Computed values

Task: estimate the vdW-DF-cx result for Cu substituting for Zn (site 1 of 3) in CdZn5O6 (Pmm2, no. 25) (1 out of 10).
Answer: net spin moment of the cell 1.032 μB and largest spin moment on one atom 0.548 μB

Task: estimate the WC result for the (001) surface of bismuth disulfide (C2/m, no. 12) (t_film = 13.2 Å).
Answer: calculated smallest direct gap 1.345 eV

Experiment gives bulk AuSb2 (Pa-3) a band gap of 0 eV (a metal, no gap).
Q: What does GGA-PBE give for the (001) surface of aurostibite (gold diantimonide) (t_film = 13.3 Å)?
A: The calculated band gap is 0.00 eV.

Q: What does revPBE give for a neutral Pt vacancy in a sheet of PtS2 (36-atom cell)?
A: The ionization energy is 5.75 eV.

Q: What does GGA-PBEsol give for NaLiBi2O6 (R32, no. 155)?
A: The volume is 12.7 Å³/atom.

Task: estimate the PBE+D3(BJ) result for a 2D sheet of PtSTe (P3m1, no. 156) (4L).
Answer: density of states within about 0.2 eV of the Fermi level 0.286 states/eV per atom

When HgS (cinnabar, P3121) is measured, the longitudinal speed of sound is 2.4 km/s and the transverse speed of sound is 1.27 km/s. When HgS (phase not stated) is measured, the Debye temperature is 152 K (calorimetric, extrapolated to 0 K).
Q: What does Stillinger-Weber (force field) give for beta-HgS (F-43m)?
A: The longitudinal speed of sound in a polycrystal is 3.622 km/s, the transverse speed of sound in a polycrystal is 1.775 km/s and the elastic Debye temperature is 202.6 K.

Q: What does WC give for RuNiCu2Al4 (Cmmm, no. 65)?
A: The density of states within about 0.4 eV of the Fermi level is 0.381 states/eV per atom.